LDA run on V3Ir2 in P4/mmm (remark: doubtful: it includes the strain energy of another functional's geometry) finished: formation energy from the elements = -0.39 eV/atom
GGA-PBEsol run on Fe5Co2Ni in R3m finished: average volume per atom = 11.0 A^3/atom
r2SCAN+rVV10 run on C10H10Cl2N2Pd in C2/m finished: first-shell ⟨d⟩ at the Cl site = 2.327 Å
GGA-PBEsol run on YVOSe2 in C2/m, AFM, alternating (001) planes finished: electronic density of states near the Fermi level (within about 0.2 eV) = 0.779 states/eV per atom, maximum spin magnetic moment on a single atom = 1.781 μB, ΔE with respect to the FM-initialized state = 37.17 meV per V atom
GGA-PBEsol run on UIr3 in Pm-3m finished: bulk modulus B0 = 300 GPa
mTASK run on ScIn3AlN5 in Imm2 finished: conduction-band effective mass = 0.18 mₑ
AM05 run on AlB2-type CrB2, under biaxial strain of +2% in the (0001) plane, other dimensions fixed finished: electronic density of states near the Fermi level (within about 0.2 eV) = 0.874 states/eV per atom, average Fermi velocity = 2.706 10⁵ m/s, spin polarization around the Fermi energy = 36.79 %, maximum spin magnetic moment on a single atom = 0.289 μB, ΔE vs. the undeformed cell = 13.98 meV per atom, half-trace of the in-plane stress tensor (compression negative) = 14.97 GPa; vs lab value: CrB2 (P6/mmm): ordered moment 0.5 μB (for Cr, in a cycloidal order, by neutron scattering, on a very thin sample)
GGA-PBEsol run on Ca3HfTiMnO9 in P3m1 finished: average volume per atom = 11.6 A^3/atom
rVV10 run on C4H10Se in P21, at 1 GPa (remark: doubtful) finished: b-axis lattice constant = 4.860 Å, volume change = -7.355 %
r2SCAN+rVV10 run on VWO4 in Pmc21 finished: electronic density of states near the Fermi level (within about 0.4 eV) = 0.258 states/eV per atom, spin polarization around the Fermi energy = 39.02 %, maximum spin magnetic moment on a single atom = 1.505 μB
PBE0@PBE run on KAsHf2O6 in Amm2, at 3 GPa finished: computed energy band gap = 5.82 eV
optPBE-vdW run on KBe4As3 in P4/mmm finished: conduction-band effective mass = 0.41 mₑ